{"compound": "Fe4NiAl3", "space_group": "Cmmm, #65", "method": "DFT-LDA", "remark": "doubtful", "cell volume per atom [Å³ per atom]": 10.8}
{"compound": "Hf3NiGe2", "space_group": "Pnma", "method": "r2SCAN meta-GGA", "cell volume per atom [Å³ per atom]": 17.6}
{"compound": "MnFeCo3NiPd2", "space_group": "C2/m, #12", "method": "r2SCAN meta-GGA", "cell volume per atom [Å³ per atom]": 12.6}
{"compound": "LaY2BiTe2", "space_group": "C2/m, #12", "method": "PET-OMAD-S (machine-learned potential)", "cell volume per atom [Å³ per atom]": 30.3}
{"compound": "EuGa4", "space_group": "I4/mmm, #139", "method": "r2SCAN meta-GGA", "cell volume per atom [Å³ per atom]": 20.2, "expt.": "volume 20.94 Å³/atom (diffraction)"}
{"compound": "Ca4AlGa3As4O4", "space_group": "Cm, #8", "method": "HSE06 hybrid DFT", "cell volume per atom [Å³ per atom]": 18.9}
{"compound": "Hf2ZnSi", "space_group": "P21/m, #11", "method": "r2SCAN meta-GGA", "cell volume per atom [Å³ per atom]": 17.6}
{"compound": "Ba3Pb5O8", "space_group": "I4mm", "method": "HSE06+D3", "cell volume per atom [Å³ per atom]": 20.0}
{"compound": "Li2CeN2", "space_group": "P-3m1, #164", "method": "PET-OMat-S (machine-learned potential)", "cell volume per atom [Å³ per atom]": 12.2}
{"compound": "CaIrNiP2", "space_group": "I-4m2, #119", "method": "optB88-vdW", "cell volume per atom [Å³ per atom]": 15.6}
{"compound": "Zn2GeTe4", "space_group": "C2, #5", "method": "DFT (PBEsol)", "cell volume per atom [Å³ per atom]": 28.8}
{"compound": "Rb2AgCl7", "space_group": "C2/m, #12", "method": "r2SCAN+rVV10", "cell volume per atom [Å³ per atom]": 28.9}